crystal & space group & system & method & remark & result & experimental value \\
\hline
intermetallic LiPt$_6$Cd & No. 123 & - & revPBE & - & electronic DOS in a window of about ±0.2 eV centered on the Fermi energy 0.716 states/eV per atom & - \\
ReWS$_2$Se$_2$ & No. 156 & at 1.5 GPa & PBE+D3(BJ) & - & lattice parameter a 3.170 angstrom; unit-cell parameter c 12.30 angstrom; D$_{calc}$ 9.184 g/cc; average nearest-neighbor distance 2.438 angstrom; ⟨d$_{NN}$⟩ (W site, 6-fold coordination) 2.464 angstrom & - \\
ordered Si$_{2.5}$Ge$_{0.5}$N$_4$ & No. 6 & +3% biaxial strain in the (001) plane, other dimensions held & r²SCAN & - & average nearest-neighbor distance 1.763 angstrom; minimum distance from Ge to its nearest neighbors 1.830 angstrom; longest Ge bond length in the first coordination shell 1.865 angstrom & - \\
ordered Sn$_{0.5}$Si$_{0.25}$Ge$_{0.25}$O$_2$ & No. 47 & -0.5% uniaxial strain along [100] & r²SCAN & - & electron band mass 0.26 m0 & - \\
ordered ZnSe$_{0.5}$Te$_{0.5}$ & No. 156 & -0.75% biaxial strain in the (11-20) plane & DFT-LDA & - & elastic strain energy 0.976 meV/atom; mean in-plane stress σ$_∥$ (positive = tensile) -0.849 GPa & - \\
GeSi$_2$N$_4$ & No. 6 & +0.5% uniaxial strain along [100] & PET-OMAD-S (machine-learned potential) & - & elastic strain energy 0.242 meV/atom; axial stress under uniaxial loading (tensile positive) 1.349 GPa & - \\
HfSnO4 & P-4m2 & - & HSE & - & calculated direct gap E$_g$,dir 3.657 eV & - \\
zincblende ZnS & No. 216 & +0.5% biaxial strain in the (111) plane & MS2 & - & elastic strain energy 0.302 meV/atom; mean in-plane stress σ$_∥$ (positive = tensile) 0.781 GPa & - \\
LaAl2P & P6222 & - & PET-OMat-S (machine-learned potential) & - & V/N 21.8 Å³/atom & - \\
lutetium aluminum oxide LuAlO$_3$ & No. 161 & - & GGA-PBEsol & doubtful & directionally averaged hole effective mass (harmonic mean) 0.885 m0 & - \\
ordered Sn$_{0.25}$Ge$_{0.25}$Si$_{0.5}$O$_2$ & No. 44 & - & rigid-ion Morse (force field) & - & V/N 9.5 Å³/atom & - \\
V6O7F5 & Amm2 & Amm2 order with 62% unlike pairs & GGA-PBEsol & - & lattice parameter a 8.721 angstrom; unit-cell edge length b 6.329 angstrom; unit-cell parameter c 6.835 angstrom; D$_{calc}$ 4.512 g/cc; average nearest-neighbor distance 1.922 angstrom & - \\
indium selenide InSe & No. 140 & on the lattice of InTe & GGA-PBEsol & - & lowest optical phonon frequency at Γ (imaginary shown as negative) -36.25 cm^-1 & - \\
ordered Sr$_{0.5}$Ca$_{0.5}$S & No. 123 & - & WC & - & directionally averaged hole effective mass (harmonic mean) 0.496 m0 & - \\
lutetium indium germanide LuIn$_2$Ge & No. 123 & - & GGA-PBEsol & - & V/N 21.6 Å³/atom & - \\
Ag6InSi & P4/mmm & +1.5% biaxial strain in the (001) plane & r²SCAN & - & V/N 17.7 Å³/atom & - \\
ordered SrZr$_{0.5}$Ti$_{0.5}$O$_3$ & No. 87 & - & r²SCAN & - & calculated direct gap E$_g$,dir 3.095 eV & - \\
trigonal Se & - & - & GGA-PBE & doubtful & lattice parameter a 4.507 angstrom & a = 4.366, c = 4.954 Å (powder, X-ray diffraction reference card) \\
SbMnSe$_3$ & No. 12 & - & DFT-LDA & - & maximum atom-resolved spin moment 2.594 μB & - \\
Y$_2$GeSiO$_7$ & No. 8 & +1% uniaxial strain along [001] & GGA-PBEsol & - & lattice parameter a 6.895 angstrom; unit-cell edge length b 9.004 angstrom; unit-cell parameter c 4.895 angstrom; D$_{calc}$ 4.363 g/cc; average nearest-neighbor distance 1.784 angstrom; minimum distance from Y to its nearest neighbors 2.204 angstrom & - \\
InCl & Cmcm & - & MACE-MPA-0 (machine-learned potential) & - & V/N 31.6 Å³/atom & InCl (P213): volume 29.56 Å³/atom (diffraction) \\
indium scandium manganese oxide InScMn$_2$O$_6$ & No. 164 & -3.6% biaxial strain in the (0001) plane, other dimensions held & GGA-PBEsol & - & electronic DOS in a window of about ±0.2 eV centered on the Fermi energy 0.147 states/eV per atom; DOS spin polarization near E$_F$ -34.51 %; maximum atom-resolved spin moment 3.192 μB; elastic strain energy 43.73 meV/atom; mean in-plane stress σ$_∥$ (positive = tensile) -18.07 GPa & - \\
C15 CaPt$_2$ & - & - & GGA-PBEsol & - & electronic DOS in a window of about ±0.2 eV centered on the Fermi energy 0.707 states/eV per atom & - \\
BiSbSeTe$_2$ & - & 2D sheet & PBE0@PBE & - & calculated direct gap E$_g$,dir 1.939 eV & - \\